Simulation summary

When Ge substituting for P (next to 4 Ga) in In2Ga4P5As in R3 (1 in 10) is calculated with DFT (PBEsol), the substitution energy is 1.19 eV. We ran DFT (PBEsol) on a Pt atom occupying a Mn lattice site in Heusler MnCo<sub>2</sub>Sn (on 1 of 8 sublattice sites) and found that its lattice constant a is 5.925 Å, its mean distance from the doped site to its 8 nearest neighbours is 2.578 Å and its change in volume per atom is 1.249 %. When RbScF<sub>2</sub>Cl<sub>2</sub> in P4/mmm, tetragonal is calculated with r2SCAN meta-GGA, the computed band gap is 4.89 eV. We ran vdW-DF-cx on zircon LuVO<sub>4</sub> and found that its computed widest gap near the Fermi level is 3.023 eV and its computed gap between filled and empty levels is 3.023 eV. Experimentally, it has a band gap of 3.76 eV (optical absorption).